Computed values

At the vdW-DF2 level, tetragonal thallium indium ditelluride in I4/mcm shows an E_f of -0.39 eV atom⁻¹.
At the B3LYP level, FeOCl (iron oxychloride) in Pmmn (remark: it relaxed far from the starting structure) shows an E_f of -1.48 eV atom⁻¹. Experimentally, it has a formation enthalpy of -414.2 kJ/mol (powder, 298 K, calorimetry).